Calculated properties

According to PET-OMat-S (machine-learned potential), MgZnPI (space group P3m1) (+0.8% biaxial strain in the (0001) plane) has a wavenumber of the lowest-lying optical phonon at the Brillouin zone centre (negative if imaginary) of 46.70 1/cm.
At the DFT (PBE) level, GeO8SiSn2 (space group No. 65) shows a directionally averaged hole effective mass (harmonic mean) of 1.457 mₑ, a Hill-averaged shear modulus GH of 110.1 GPa, an E_VRH of 279.9 GPa, a Poisson's ratio (Hill) of 0.272 and a polycrystalline longitudinal sound velocity of 7.622 km/s.
According to DFT (PBEsol), PbFCl-type OSZr (-3.6% biaxial strain parallel to (110)) has a cell volume per atom of 12.8 Å3/atom. In the lab, unstrained OSZr (P213) shows a volume of 15.40 Å³/atom (diffraction).
At the PET-OMat-S (machine-learned potential) level, PdPtSiSn (space group No. 26) (-1% biaxial strain parallel to (010)) shows a cell volume per atom of 17.8 Å3/atom.
According to r2SCAN meta-GGA, Cd7SSe3Te3 (space group No. 8) has a mean distance d_avg of the 6 nearest atoms from the Cd site of 2.933 Å.
According to DFT (PBE), KS2Y (space group No. 166) (at 1 gigapascals) has a wavenumber of the lowest-lying optical phonon at the Brillouin zone centre (negative if imaginary) of 106.2 1/cm.
According to BLYP, AlGa2P4Sb (space group No. 115) has a cell volume per atom of 25.1 Å3/atom.
According to PBE+U, EuInAl3 (space group Imma) has a cell volume per atom of 22.3 Å3/atom.
According to DFT (PBE), Al7As3P4 (space group No. 8) has a calculated VBM–CBM gap of 1.52 eV.
At the optB86b-vdW level, KAlNb2O6 (space group P4/mmm) (on the lattice of KScNb2O6) shows a mean density of states in a window of roughly ±0.2 eV centred on EF of 0.214 states/eV per atom.
According to DFT (PBEsol), H4MnO2Cl2 (space group C2/m) has a max. atomic spin moment ms of 4.111 μB.
According to MACE-MPA-0 (machine-learned potential), GaInSeTe (space group No. 46) has a formation energy per atom of -0.41 eV per atom.
At the r2SCAN meta-GGA level, tetragonal O3PbV (+1.5% biaxial strain parallel to (001)) shows an out-of-plane strain ε⊥ for the (001) orientation of -3.134 %.
According to r2SCAN meta-GGA, AsRu2Si (space group No. 225) has a calculated VBM–CBM gap of 0.00 eV.
At the WC level, AgBiCuSn (space group No. 156) shows a mean density of states in a window of roughly ±0.2 eV centred on EF of 0.404 states/eV per atom and a mean magnitude of the group velocity on the Fermi surface of 8.155 10⁵ m/s.
According to PW91, HfSnO4 (space group I41/a) has a cell volume per atom of 11.7 Å3/atom.